{"compound": "ordered Cu2SnSTe1.5Se0.5", "space_group": "P1, no. 1", "method": "MACE-MPA-0 (machine-learned potential)", "volume [Å³ per atom]": 25.4}
{"compound": "Cu2InMnSe4", "space_group": "I-42m, no. 121", "method": "r²SCAN+rVV10", "volume [Å³ per atom]": 23.0}
{"compound": "CaSn2S3", "space_group": "I4/mmm", "system": "+1.5% uniaxial strain along [100]", "method": "HSE06 hybrid DFT", "volume [Å³ per atom]": 24.5}
{"compound": "Pt5CdP", "space_group": "P4/mmm, no. 123", "method": "HSE06 hybrid DFT", "volume [Å³ per atom]": 15.6}
{"compound": "Al2B2PAs3", "space_group": "Cm, no. 8", "method": "MACE-MPA-0+D3(BJ) (machine-learned potential)", "volume [Å³ per atom]": 17.2}
{"compound": "2H-GaP", "method": "PET-OMAD-S (machine-learned potential)", "volume [Å³ per atom]": 20.1, "experiment": "GaP (F-43m): volume = 20.24 Å³/atom (diffraction)"}
{"compound": "Pt3S4O2", "space_group": "R3", "method": "rVV10", "volume [Å³ per atom]": 16.6}
{"compound": "ordered LaTa0.5Nb0.5Se4", "space_group": "C2, no. 5", "method": "BEEF-vdW", "volume [Å³ per atom]": 27.5}
{"compound": "CuAu-ordered GaAs0.5P0.5", "system": "1/1 superlattice", "method": "PET-OMat-S (machine-learned potential)", "volume [Å³ per atom]": 22.3}
{"compound": "ordered Ba0.5Ca0.5S", "space_group": "R-3m, no. 166", "method": "WC", "volume [Å³ per atom]": 26.9}
{"compound": "TaCo2Al", "space_group": "Fm-3m, no. 225", "method": "WC", "volume [Å³ per atom]": 12.9}
{"compound": "Ca3HfZr2Sb6", "space_group": "Cm, no. 8", "method": "SG4", "volume [Å³ per atom]": 27.4}
{"compound": "AgCuGa2Te2S2", "space_group": "C2, no. 5", "method": "r2SCAN meta-GGA", "volume [Å³ per atom]": 24.0}
{"compound": "CuGaTeSe", "space_group": "Cc, no. 9", "method": "r2SCAN meta-GGA", "volume [Å³ per atom]": 24.5}
{"compound": "wurtzite ZnS", "system": "+2% (10-10) biaxial strain", "method": "PET-OMAD-S (machine-learned potential)", "volume [Å³ per atom]": 19.7, "experiment": "unstrained ZnS (P63mc): volume = 19.81 Å³/atom (diffraction)"}
{"compound": "TaMoW2", "space_group": "Fm-3m, no. 225", "method": "LAK", "volume [Å³ per atom]": 16.9}